Computed values

According to DFT-PBEsol, a thin film exposing the (001) face of W3Ta2 (around 8 Å thick, {100} surface in the parent cubic setting, substitutional Nb on the outermost W sites) has a density of states within about 0.2 eV of the Fermi level of 1.185 states/eV per atom.
According to DFT (r2SCAN), a (1 1 0)-oriented AgPtZrMg surface (No. 216) (film thickness 4.6 Å) has a work function of 4.1 eV.
At the mBEEF level, Br substituting for Se (next to 3 Ca and 3 La) in Ca2LaSe3 (P-3m1) (1 in 12) (remark: doubtful: it includes the strain energy of another functional's geometry) shows a substitution energy of 1.2 eV.
According to BEEF-vdW, Ti2SrBa2O7 (No. 65) has a computed band gap of 2.0 eV.
At the r2SCAN+D3(BJ) level, a neutral Au vacancy (V_Au) (site 3 of 3) in ordered BaMg0.5Zn1.5Au2 (No. 115) (supercell size: 30 atoms, reference: pure elements) shows a formation energy of 1.9 eV.
According to DFT (r2SCAN), an In atom occupying an Al lattice site (In_Al) (next to 2 Ni and 6 Ru) in Al7NiRu6 (No. 148) (1 out of 14) has a substitution energy of 2.0 eV.
According to hybrid DFT (HSE06), W4NiIr5Co6 (Pmm2) (middle pair) (remark: doubtful: the cells may be in different spin or electronic states, so their differences needn't come from the stated change) has a net spin moment of the cell of 16.69 μB.
At the DFT (r2SCAN) level, a (0 1 0)-oriented ordered Mg0.2Cd0.4Zn0.4S surface (No. 8) (film thickness 5.9 Å) shows an ionization energy of 6.2 eV.
At the HISS level, a sheet of CdI2 (R-3m) (4 layers) shows a mean electron effective mass of 0.44 m_e.
At the MEAM (force field) level, a (0 0 1)-oriented Ni3V2 surface (No. 63) (film thickness 4.1 Å) shows a surface energy of 2.0 J/m2.
At the DFT-PBEsol level, MnO2 (Fd-3m) (remark: not the ground state) shows a volume of 11 Å³/atom. As measured, MnO2 (P42/mnm) has a volume of 9.25 Å³/atom (diffraction).
At the HSE06+D3 level, a two-dimensional crystal of ordered InSe0.75S0.25 (No. 10) (1 layer thick) shows an ionization energy of 6.6 eV.